DFT results

Calculations on Sc4PAsBi2 (space group P2/m) (-1% biaxial strain in the (010) plane) with DFT (r2SCAN) yield a calculated VBM–CBM gap of 0.00 eV.
Calculations on AlAsSSe3 (space group P1) (+0.8% uniaxial strain along [010]) with r2SCAN+D3(BJ) yield a calculated VBM–CBM gap of 1.32 eV.
With DFT (LDA), we obtain for an atomically thin sheet of magnesium chloride (in-plane strain: +0.5%, biaxial) a calculated VBM–CBM gap of 6.02 eV.
Calculations on ferroelectric orthorhombic hafnium oxide (under +1.12% shear between [010] and [001]) with HISS+SOC yield a calculated VBM–CBM gap of 6.92 eV. In experiments on unstrained HfO2 (monoclinic, P21/c), the band gap is 5.7 eV.
With mBEEF, we obtain for CdI2-type titanium ditelluride (-2% (11$\bar{2}$0) biaxial strain) a calculated VBM–CBM gap of 0.00 eV. Experimentally, unstrained TiTe2 (P-3m1) has a band gap of 0 eV (metallic, no gap).
With hybrid DFT (HSE06), we obtain for ordered Sr$_{0.5}$Ca$_{0.5}$PdSn$_{2}$Si (space group C2, no. 5) (with the lattice vectors of SrCaPd$_{2}$Ga$_{4}$Si$_{2}$) a calculated VBM–CBM gap of 0.00 eV.
With DFT (r2SCAN), we obtain for Sr$_{2}$Zn$_{3}$Ge$_{5}$ (space group P$\bar{4}$m2, no. 115) a calculated VBM–CBM gap of 0.00 eV.
With DD-r2SCANH, we obtain for C6H4BCl3N2Te (space group C2/m) (on the lattice of C6H4BCl3N2Se) a calculated VBM–CBM gap of 2.81 eV.
Calculations on Ba$_{3}$ZrTi$_{2}$O$_{9}$ (space group Amm2, no. 38) (at p = 3 GPa) with DD-RSH-CAM yield a calculated VBM–CBM gap of 4.52 eV.
With mBJ, we obtain for Sn8TeO7 (space group Cm) a calculated VBM–CBM gap of 1.32 eV.
Calculations on Mn$_{2}$Pd$_{3}$Ni (space group C2/m, no. 12) (under uniaxial strain of -0.8% in the [010] direction) with PBEsol+DMFT yield a calculated VBM–CBM gap of 0.00 eV.
Calculations on ordered Cs$_{0.5}$K$_{0.5}$HCl$_{2}$ (space group I422, no. 97) (with the lattice vectors of CsKH$_{2}$Br$_{4}$) with hybrid DFT (HSE06) yield a calculated VBM–CBM gap of 6.16 eV.
With hybrid DFT (HSE06), we obtain for Pd3Ni3Ag2AuSn6 (space group R3) (+2% biaxial strain in the (10-10) plane, other dimensions held) a calculated VBM–CBM gap of 0.00 eV.
Calculations on α-titanium with AM05 yield a calculated VBM–CBM gap of 0.00 eV. In the lab, it shows a band gap of 0 eV (a metal, no gap).
Calculations on VGaF$_{3}$ (space group Pm$\bar{3}$m, no. 221) with r2SCAN0 yield a calculated VBM–CBM gap of 2.99 eV.
Calculations on C20H17N3O3 (space group P1) with CAM-B3LYP yield a calculated VBM–CBM gap of 6.90 eV.
Calculations on B$_{4}$P$_{3}$As (space group I$\bar{4}$2m, no. 121) (under uniaxial strain of -2% in the [001] direction) with hybrid DFT (HSE06) yield a calculated VBM–CBM gap of 1.55 eV.
With DFT (r2SCAN), we obtain for Nb$_{4}$P$_{5}$ (space group I4/m, no. 87) (+1% (001) biaxial strain) a calculated VBM–CBM gap of 0.00 eV.
With hybrid DFT (HSE06), we obtain for bismuth niobate (space group Cmc2$_{1}$, no. 36) (under uniaxial strain of +2% in the [100] direction) a calculated VBM–CBM gap of 3.68 eV. In experiments on unstrained BiNbO4 (phase not stated), the band gap is 3.5 eV.
Calculations on In2Ga5P6Sb (space group R3m) (on the lattice of In2Ga5As6Sb) with DFT (PBEsol) yield a calculated VBM–CBM gap of 0.00 eV.
With rev-vdW-DF2, we obtain for CuC$_{4}$P$_{3}$ (space group Ima2, no. 46) a calculated VBM–CBM gap of 0.00 eV.
With r2SCAN+rVV10, we obtain for Ba$_{2}$SBr$_{2}$ (space group R$\bar{3}$m, no. 166) (with the lattice vectors of Pb$_{2}$SBr$_{2}$) a calculated VBM–CBM gap of 3.17 eV.
With PBE0, we obtain for ordered Cd$_{0.5}$Zn$_{0.5}$Se$_{0.75}$Te$_{0.25}$ (space group P3m1, no. 156) a calculated VBM–CBM gap of 1.40 eV.
With AK13, we obtain for tetragonal barium titanate (under +5.4% shear between [100] and [001]) a calculated VBM–CBM gap of 2.45 eV. Measurements on unstrained BaTiO3 (P4mm) find a band gap of 3.2 eV.
Calculations on C$_{10}$H$_{2}$I$_{2}$O$_{2}$S$_{2}$ (space group P2$_{1}$/c, no. 14) (at p = 3 GPa) with HSE12 yield a calculated VBM–CBM gap of 1.32 eV.
With r2SCAN+D4, we obtain for ordered Mg$_{0.25}$Cd$_{0.75}$S$_{0.5}$Se$_{0.5}$ (space group R3m, no. 160) (+2% (0001) biaxial strain) a calculated VBM–CBM gap of 0.68 eV.
With DFT (PBEsol), we obtain for BeAg₂GeS₄ (space group I-42m) (in the BeAg₂SnS₄ lattice) a calculated VBM–CBM gap of 0.47 eV.
With TM, we obtain for ordered Hf$_{0.75}$Ti$_{0.25}$P (space group P$\bar{6}$m2, no. 187) (0% unlike-species pairs, P$\bar{6}$m2 ordering) a calculated VBM–CBM gap of 0.00 eV.
Calculations on Al$_{2}$SnN (space group P6$_{3}$/mmc, no. 194) with hybrid DFT (HSE06) yield a calculated VBM–CBM gap of 0.00 eV.
Calculations on AgCu2TiSe4 (space group I-42m) (on the lattice of AgCu2SnSe4) with DFT (PBEsol) yield a calculated VBM–CBM gap of 0.00 eV.
With HSE06@PBE, we obtain for m-zirconia (under uniaxial strain of -4.5% in the [001] direction) a calculated VBM–CBM gap of 5.89 eV. Measurements on unstrained ZrO2 (monoclinic, P21/c) find a band gap of 5.83 eV (direct).
With AM05, we obtain for Rb2NaTa3Se9 (space group P-3m1) a calculated VBM–CBM gap of 0.00 eV.